Computed values

compound	space group	case	method	remark	result	observed
B2 cobalt aluminide	-	-	LDA	-	volume per atom 10.8 A^3/atom	-
hexagonal Hf-Ni-Ga compound HfNiGa	#189	+2% [0001] uniaxial strain	r²SCAN	-	volume per atom 15.2 A^3/atom	-
hcp magnesium	-	+1% (0001) biaxial strain	r²SCAN	doubtful: the k-mesh, or the interpolation on it, may be too coarse	softest optical mode frequency at q = 0 (negative if unstable) 135.2 1/cm	-
hexagonal Mg-Ir-Pd-In compound Mg₄IrPdIn₂	#187	-	GGA-PBEsol	without LO-TO splitting	highest Γ-point phonon frequency 299 1/cm	-
monoclinic Cr₃AgSe₈ (chromium silver selenide)	#12	ferromagnetic (010) planes stacked antiferromagnetically	HSEsol	-	calculated bandgap 0.00 eV	-
monoclinic Ca₂WTiO₆ (calcium tungsten titanium oxide)	#12	-	PET-OMat-S (machine-learned potential)	-	volume per atom 12.1 A^3/atom	-
tetragonal Cs₂BaSrTe₂F₂	#99	P = 4.5 GPa	HSE06	-	volume per atom 29.1 A^3/atom	-
ε-bismuth oxide	#56	-	r²SCAN	doubtful: two programs disagree under PBEsol	a-axis length 5.087 Å	a = 4.955, b = 12.73, c = 5.585 Å (293 K, diffraction, on the paper's own axes)